Simulation summary

* NiPdGe$_2$ (Pmn2$_1$, #31), under uniaxial strain of +2.4% in the [010] direction, other dimensions fixed: DFT-PBEsol (remark: doubtful) strain-induced change in total energy 5.175 meV atom⁻¹
* HfZrO4 (Pmmn), +1.6% biaxial strain in the (001) plane: DFT-PBE (remark: doubtful) hole effective mass (harmonic mean over directions) 1.447 m₀
* L10 MnPt: DFT (LDA) (remark: not the ground state; doubtful: it relaxed to a cell whose proportions differ from the given one's by over 8%) volume per atom 13 A^3/atom; vs measured: volume = 14.66 Å³/atom (diffraction)
* Mn3Ir (P63/mmc), +4.5% uniaxial strain along [1-100]: SevenNet-0 (machine-learned potential) strain-induced change in total energy 6.013 meV atom⁻¹, longitudinal stress in uniaxial tension (+) or compression (−) 6.103 GPa
* SnSi$_4$C$_5$ (P3m1, #156), +0.75% (0001) biaxial strain: DFT-PBEsol theoretical minimum direct energy gap 2.346 eV
* ThCr2Si2-type Co$_2$LaP$_2$: SevenNet-0 (machine-learned potential) formation enthalpy -1.0 eV/atom
* gallium orthotantalate (GaTaO$_4$) (Cmc2$_1$, #36): DFT-PBE a-axis length 3.728 Å, unit cell dimension b 16.15 Å, unit cell dimension c 5.172 Å, volumetric mass density 6.713 g/cm3, average nearest-neighbor distance 1.906 Å, shortest Ga nearest-neighbour distance 1.890 Å
* AlFeBi2O6 (R3, #146), +1% biaxial strain in the (0001) plane: DFT-PBEsol (remark: not the ground state) highest spin moment of any atom 3.948 μB, strain-induced change in total energy 2.267 meV atom⁻¹, mean in-plane stress (negative in compression) 3.371 GPa
* ReSeTe, sheet: DFT-r2SCAN near-Fermi-level density of states (DOS, window half-width ≈ 0.2 eV) 0.665 states/eV per atom
* Sn$_3$Pt$_4$Si$_3$ (P-6m2, #187): PET-MAD-S 1.6 (machine-learned potential) volume per atom 19 A^3/atom
* Ge7Sn (P3m1): DFT-PBE volume per atom 25 A^3/atom
* LuInGa2O6 (R3): MACE-MPA-0 (machine-learned potential) c$_{44}$ 67.88 GPa, ν (Hill average) 0.324, longitudinal sound velocity v$_l$ (polycrystalline) 5.933 km s⁻¹, isotropic aggregate V$_S$ 3.028 km s⁻¹, elastic-constant Debye temperature T$_D$ 445.5 K
* Zr$_2$Hf$_3$O$_{10}$ (I4/mmm, #139), +3% (001) biaxial strain: MACE-MPA-0 (machine-learned potential) strain-induced change in total energy 35.70 meV atom⁻¹, mean in-plane stress (negative in compression) 16.36 GPa
* YGaO3 (P63/mmc), at 3 GPa: HSE06@PBE theoretical minimum direct energy gap 4.743 eV
* rhombohedral germanium(II) selenide, -1% (0001) biaxial strain: DFT-PBEsol a-axis length 3.880 Å, unit cell dimension c 9.912 Å, volumetric mass density 5.844 g/cm3, average nearest-neighbor distance 2.656 Å, shortest Ge nearest-neighbour distance 2.656 Å, maximum first-shell bond length around germanium 2.923 Å; vs measured: unstrained GeSe (Pnma): density = 5.6 g/cm³; unstrained GeSe (R3m): c = 10.01 Å (powder XRD)
* iron monotelluride (FeTe), sheet: HSEsol net spin moment 1.4 μB per atom
* BST 50/50 (BaSrTi$_2$O$_6$) (Pmm2, #25): PBEsol0 theoretical E$_g$ 4.0 eV; vs measured: Ba0.5Sr0.5TiO3 (alloy, Pm-3m): optical gap = 3.05 eV (film, spin-coated at 5500 rpm on Si, annealed at 850 C, Tauc plot from reflectance)
* Mg$_{14}$LiSbO$_{16}$ (P4/mmm, #123), biaxially strained by +1.5% in the (110) plane, cell otherwise fixed: DFT-PBEsol average nearest-neighbor distance 2.077 Å, shortest Sb nearest-neighbour distance 2.173 Å, maximum first-shell bond length around antimony 2.251 Å
* Al$_2$SbP (Ima2, #46): PBEsol+D3(BJ) (remark: doubtful: it includes the strain energy of another functional's geometry) formation enthalpy -0.2 eV/atom
* CoRh (P-6m2, #187), -2.4% (10-10) biaxial strain: rSCAN net spin moment 1.3 μB per atom
* InScN$_2$ (P4/mmm, #123): DFT-PBEsol electron effective mass 0.12 m₀
* trigonal Te (P3221), at 0.5 GPa: PBE+D3(BJ) (remark: without LO-TO splitting) ω$_{max}$(Γ) 127 cm⁻¹; vs measured: Te (P3221) at ambient pressure: highest zone-centre phonon = 141 cm⁻¹ (Raman at room temperature)
* Sn$_3$CoMn$_2$O$_9$ (C2/c, #15): DFT-r2SCAN net spin moment 0.0 μB per atom
* SnGe (P6$_3$mc, #186): HSE03 theoretical E$_g$ 0.0 eV